When monoclinic KCrSnS$_{4}$ (Pm) is calculated with r2SCAN+rVV10, the V/N is 24.1 Å³/atom.
When hexagonal LuPdGe (P$\bar{6}$2m) is calculated with r²SCAN, the V/N is 18.3 Å³/atom.
When tetragonal BaPd$_{2}$P$_{2}$ (P4/mmm) is calculated with GGA-PBEsol, the V/N is 19.9 Å³/atom.
When trigonal Rh$_{2}$AlSi$_{2}$ (P$\bar{3}$m1) is calculated with r²SCAN, the V/N is 14.3 Å³/atom.
When orthorhombic CdGaPS (Pmn2$_{1}$) is calculated with HSE, the V/N is 22.7 Å³/atom.
When rhombohedral NH$_{4}$Cl$_{3}$ (R3m) is calculated with optB86b-vdW, the V/N is 13.6 Å³/atom.
We ran r2SCAN+U on trigonal ZnNiF$_{6}$ (P312) and found that its V/N is 10.7 Å³/atom.
We ran r2SCAN+rVV10 on CaCu2Te2 (P-3m1) and found that its V/N is 23.4 Å³/atom.
When Ni2CaLiN2 (P-4m2, #115) is calculated with r²SCAN, the V/N is 12.6 Å³/atom.
We ran r²SCAN on Heusler Fe$_{2}$VSi and found that its V/N is 11.1 Å³/atom. Measurements on Fe2VSi (Fm-3m) find a volume of 11.15 Å³/atom (diffraction).
When rutile PtO2 (P42/mnm) is calculated with rev-vdW-DF2, the V/N is 11.1 Å³/atom.
We ran r²SCAN on monoclinic ordered Ge$_{0.5}$Si$_{2.5}$P$_{2}$ (C2/m) and found that its V/N is 22.3 Å³/atom.
We ran r²SCAN on cubic RbInH$_{4}$ (F$\bar{4}$3m) and found that its V/N is 20.6 Å³/atom.
We ran r2SCAN+rVV10 on trigonal In$_{4}$Sn (P3m1) and found that its V/N is 25.9 Å³/atom.
When monoclinic TlUVO$_{6}$ (P2$_{1}$/c) is calculated with r²SCAN, the V/N is 17.0 Å³/atom.
When tetragonal YbRu$_{2}$As$_{2}$ (I4/mmm) is calculated with r²SCAN, the V/N is 17.6 Å³/atom.
We ran r2SCAN+rVV10 on monoclinic Sn$_{2}$OF$_{2}$ (C2/m) and found that its V/N is 18.0 Å³/atom. In experiments on Sn2OF2 (C2/m), the volume is 18.87 Å³/atom (diffraction).
When tetragonal MgAgCd (I4mm) is calculated with GGA-PBEsol, the V/N is 18.5 Å³/atom.
We ran r2SCAN+rVV10 on orthorhombic actinium bromide (AcBr$_{3}$) (Cmcm) and found that its V/N is 31.8 Å³/atom. As measured, AcBr3 (P63/m) has a volume of 33.06 Å³/atom (diffraction).
When rhombohedral CaCu$_{4}$As$_{2}$ (R$\bar{3}$m) is calculated with r²SCAN, the V/N is 15.8 Å³/atom.
When trigonal ordered MoBTe$_{0.5}$Se$_{2.5}$ (P3m1) is calculated with r2SCAN+D4, the V/N is 19.9 Å³/atom.
We ran GGA-PBEsol on NaZr2CO2 (P-3m1) and found that its V/N is 12.4 Å³/atom.
We ran HSE on tetragonal CsAl$_{2}$OF$_{5}$ (I4$_{1}$md) and found that its V/N is 13.1 Å³/atom.
We ran r2SCAN+rVV10 on tetragonal AgAlGeSe$_{4}$ (I$\bar{4}$) and found that its V/N is 24.8 Å³/atom.
When cubic ThRuBi (F$\bar{4}$3m) is calculated with r²SCAN, the V/N is 26.0 Å³/atom.
When Lu2Se2ClF (Cmcm) is calculated with r2SCAN+D4, the V/N is 24.0 Å³/atom.
We ran r²SCAN on SrCaLaH7 (P3m1) and found that its V/N is 13.4 Å³/atom.
When cubic LiAlGe (F$\bar{4}$3m) is calculated with r²SCAN, the V/N is 17.7 Å³/atom. Experiment gives it a volume of 17.81 Å³/atom (293 K, diffraction).
When triclinic CuMoF$_{6}$ (P$\bar{1}$) is calculated with r2SCAN+U, the V/N is 12.9 Å³/atom.
We ran r²SCAN on orthorhombic uranium borocarbide (UBC) (Cmcm) and found that its V/N is 12.2 Å³/atom.
We ran r²SCAN on monoclinic Cs$_{9}$Mo$_{6}$Re$_{5}$O$_{40}$ (P2) (no spin) and found that its V/N is 22.8 Å³/atom.
When orthorhombic Na$_{4}$Mg$_{5}$Se$_{5}$Cl$_{4}$ (Pmmn) is calculated with r²SCAN, the V/N is 21.1 Å³/atom.